Calculated properties

formula  space group  theory  remark  calculated band gap [eV]  measured
HgCd3Te8  R-3  r2SCAN+rVV10  -  0.2  -
ThCdAs2  P3m1  HSE06  -  1.5  -
Zr3Re2Si3C  P63/mcm  r²SCAN  -  0.0  -
Cs8Ta5V3N16  P-43m  HSE06  -  2.2  -
DyCuO2  P6_3/mmc  HSE06  4f levels left out  3.9  -
BaLaAlTiO6  P4mm  r²SCAN  -  2.1  -
CsNa2Th4Mg6P6N4F  I4/mmm  HSE06  -  2.0  -
YSc3C3  P2_13  HSE06  -  1.2  -
PtRuP8F24  C2  HSE06+D3  -  3.1  -
SrBe2P2  I4/mmm  HSE06  -  1.3  -
Zn3WO6  C2/c  r2SCAN+rVV10  -  2.9  -
tetragonal beta-Bi2O3  -  G0W0 with spin-orbit coupling  -  2.6  band gap 2.58 eV (β, indirect)
Ge7As6  C2/m  HSE06  -  1.6  -
LaRhAuSi  Cmcm  GGA-PBEsol  -  0.0  -
CuCd2AlTe4  I-42m  DD-RSH-CAM with spin-orbit coupling  -  2.0  -
Hf5Ir2Cu3AlSn4  Imm2  r²SCAN  -  0.3  -
Li2CuAl  F-43m  r²SCAN  -  0.0  -
CsAuSiS3  C2/m  r2SCAN+rVV10  -  2.2  -
Cd2ZnPSCl  Cc  HSE06  -  2.1  -
α-Mg2V2O7  P21/c  HSE06  -  4.8  -
In8W7Se15S7  R3  r2SCANh  -  1.1  -
HgTiO3  R-3  HSE06  -  3.0  -
HfTaB4  P6/mmm  r²SCAN  -  0.0  -
Hf6Cd4Tl2N3  P-3m1  r²SCAN  -  0.0  -
Ca3MgHfSi3O12  Ia-3  HSE06  -  6.0  -
TlCu12Al11Te12S12  P1  B3LYP  -  1.9  -
YAlI6  P-1  HSE06  -  2.5  -
DySbO3  Pnma  HSE06  4f levels left out  3.4  -
Gd2Y3Sc27O48  R-3  HSE06  -  5.5  -
MgMoO4  Cmcm  HSE06  -  5.4  MgMoO4 (C2/m): band gap 4.97 eV (single crystal, optical absorption edge)
Cs2AsP2  Fmmm  HSE06  -  1.1  -
Sr3GeO  Pnma  HSE06  -  0.8  -